First-principles data

tetragonal HgNScZr2 in P4/mmm | r²SCAN | D_calc: 8.266 g/cm^3 | nearest-neighbor distance averaged over all atoms: 2.412 angstrom | cell length a: 4.475 angstrom | unit-cell edge length c: 4.434 angstrom | average Hg-site bond length (12 nearest neighbors): 3.155 angstrom
tetragonal LiOPSr2 in P4/mmm | HSE06 | D_calc: 3.738 g/cm^3 | nearest-neighbor distance averaged over all atoms: 2.462 angstrom | cell length a: 4.984 angstrom | unit-cell edge length c: 4.098 angstrom | average P-site bond length (12 nearest neighbors): 3.326 angstrom
trigonal SSe7SnZr3 in P3m1 | r2SCAN+D3(BJ) | D_calc: 5.332 g/cm^3 | nearest-neighbor distance averaged over all atoms: 2.673 angstrom | cell length a: 3.781 angstrom | unit-cell edge length c: 24.59 angstrom | average Sn-site bond length (6 nearest neighbors): 2.699 angstrom
cubic AsBaO3 in Fm-3m | r²SCAN | D_calc: 6.608 g/cm^3 | nearest-neighbor distance averaged over all atoms: 2.106 angstrom | cell length a: 8.058 angstrom | average As-site bond length (6 nearest neighbors): 2.014 angstrom
ScAlN2 in Cmmm | PBEsol | D_calc: 4.189 g/cm^3 | nearest-neighbor distance averaged over all atoms: 2.054 angstrom | cell length a: 4.353 angstrom | lattice parameter b: 12.61 angstrom | unit-cell edge length c: 4.330 angstrom | average Al-site bond length (6 nearest neighbors): 2.125 angstrom
tetragonal Al7Pd5 in I4mm | r²SCAN | D_calc: 6.019 g/cm^3 | nearest-neighbor distance averaged over all atoms: 2.509 angstrom | cell length a: 8.174 angstrom | unit-cell edge length c: 5.953 angstrom | average Al-site bond length (first coordination sphere): 2.669 angstrom
orthorhombic Br2CaO4 in Ccce | HSE06+D3 | D_calc: 3.813 g/cm^3 | nearest-neighbor distance averaged over all atoms: 1.824 angstrom | cell length a: 5.880 angstrom | lattice parameter b: 13.49 angstrom | unit-cell edge length c: 5.797 angstrom | average Ca-site bond length (8 nearest neighbors): 2.499 angstrom
monoclinic Mg3STe2 in Cc | r²SCAN | D_calc: 3.369 g/cm^3 | nearest-neighbor distance averaged over all atoms: 2.578 angstrom | cell length a: 7.576 angstrom | lattice parameter b: 13.15 angstrom | unit-cell edge length c: 7.542 angstrom | angle between the a and c axes of the conventional cell: 109.1 °
tetragonal Be2P4PbSn in I-4 | r²SCAN | D_calc: 4.768 g/cm^3 | nearest-neighbor distance averaged over all atoms: 2.286 angstrom | cell length a: 5.450 angstrom | unit-cell edge length c: 10.97 angstrom | average Pb-site bond length (4 nearest neighbors): 2.600 angstrom
monoclinic Au4V in C2/m | PBEsol | D_calc: 17.02 g/cm^3 | nearest-neighbor distance averaged over all atoms: 2.798 angstrom | cell length a: 9.069 angstrom | lattice parameter b: 3.975 angstrom | unit-cell edge length c: 6.408 angstrom | angle between the a and c axes of the conventional cell: 134.9 °
monoclinic CdGeO5Zr in C2/c | HSE06 | D_calc: 5.146 g/cm^3 | nearest-neighbor distance averaged over all atoms: 1.869 angstrom | cell length a: 7.676 angstrom | lattice parameter b: 8.779 angstrom | unit-cell edge length c: 7.716 angstrom | angle between the a and c axes of the conventional cell: 117.8 °
LaRhGe in I41md | r²SCAN | D_calc: 7.688 g/cm^3 | nearest-neighbor distance averaged over all atoms: 2.663 angstrom | cell length a: 4.384 angstrom | unit-cell edge length c: 14.14 angstrom | average Rh-site bond length (3 nearest neighbors): 2.447 angstrom
rhombohedral LaRbSTe in R3m | r²SCAN | D_calc: 4.464 g/cm^3 | nearest-neighbor distance averaged over all atoms: 3.153 angstrom | cell length a: 4.506 angstrom | unit-cell edge length c: 24.37 angstrom | average Rb-site bond length (6 nearest neighbors): 3.548 angstrom
PbLaS2F in P4/nmm | HSE06 | D_calc: 5.863 g/cm^3 | nearest-neighbor distance averaged over all atoms: 2.650 angstrom | cell length a: 4.105 angstrom | unit-cell edge length c: 14.43 angstrom | average Pb-site bond length (4 nearest neighbors): 2.542 angstrom
hexagonal AuPrSn in P6_3mc | PBEsol | D_calc: 10.49 g/cm^3 | nearest-neighbor distance averaged over all atoms: 2.891 angstrom | cell length a: 4.713 angstrom | unit-cell edge length c: 7.513 angstrom | average Sn-site bond length (3 nearest neighbors): 2.798 angstrom
hexagonal LuNaO2 in P6_3/mmc | r²SCAN | D_calc: 7.216 g/cm^3 | nearest-neighbor distance averaged over all atoms: 2.304 angstrom | cell length a: 3.307 angstrom | unit-cell edge length c: 11.18 angstrom | average Lu-site bond length (6 nearest neighbors): 2.235 angstrom
monoclinic As4Ba3Zn2 in C2/m | r²SCAN | D_calc: 5.521 g/cm^3 | nearest-neighbor distance averaged over all atoms: 2.792 angstrom | cell length a: 16.95 angstrom | lattice parameter b: 4.490 angstrom | unit-cell edge length c: 7.260 angstrom | angle between the a and c axes of the conventional cell: 113.5 °; vs experiment: a = 16.916, b = 4.497, c = 7.225 Å (single crystal, single-crystal X-ray diffraction, on the paper's own axes)
orthorhombic ordered ZnBr1.75Cl0.25 in Fmm2 | r2SCAN+D3(BJ) | D_calc: 4.260 g/cm^3 | nearest-neighbor distance averaged over all atoms: 2.385 angstrom | cell length a: 7.620 angstrom | lattice parameter b: 7.668 angstrom | unit-cell edge length c: 22.85 angstrom | average distance from Cl to its 2 nearest neighbors: 2.292 angstrom
InPb in Fddd | PBEsol | D_calc: 9.541 g/cm^3 | nearest-neighbor distance averaged over all atoms: 3.385 angstrom | average distance from Pb to its 12 nearest neighbors: 3.411 angstrom
TaC in Cmcm | r²SCAN | D_calc: 13.04 g/cm^3 | nearest-neighbor distance averaged over all atoms: 2.183 angstrom | cell length a: 3.115 angstrom | lattice parameter b: 10.27 angstrom | unit-cell edge length c: 3.071 angstrom | average C-site bond length (2 nearest neighbors): 2.185 angstrom; vs experiment: TaC (cubic, Fm-3m): density 14.4 g/cm³ (theoretical)
rhombohedral Al5As4In2P3 in R3m | r²SCAN | D_calc: 3.850 g/cm^3 | nearest-neighbor distance averaged over all atoms: 2.453 angstrom | cell length a: 4.036 angstrom | unit-cell edge length c: 69.46 angstrom | average P-site bond length (4 nearest neighbors): 2.470 angstrom
WTiV2C4 in Pmm2 | r²SCAN | D_calc: 7.993 g/cm^3 | nearest-neighbor distance averaged over all atoms: 2.135 angstrom | cell length a: 2.722 angstrom | lattice parameter b: 2.886 angstrom | unit-cell edge length c: 10.09 angstrom | average V-site bond length (6 nearest neighbors): 2.131 angstrom
monoclinic NbO7Sr2Ta in Cm | HSE06 | D_calc: 4.760 g/cm^3 | nearest-neighbor distance averaged over all atoms: 1.960 angstrom | cell length a: 6.853 angstrom | lattice parameter b: 10.31 angstrom | unit-cell edge length c: 5.662 angstrom | angle between the a and c axes of the conventional cell: 101.9 °
Hg6BeS2Se5 in R3m | r²SCAN | D_calc: 7.423 g/cm^3 | nearest-neighbor distance averaged over all atoms: 2.522 angstrom | cell length a: 4.204 angstrom | unit-cell edge length c: 73.29 angstrom | average Be-site bond length (4 nearest neighbors): 2.419 angstrom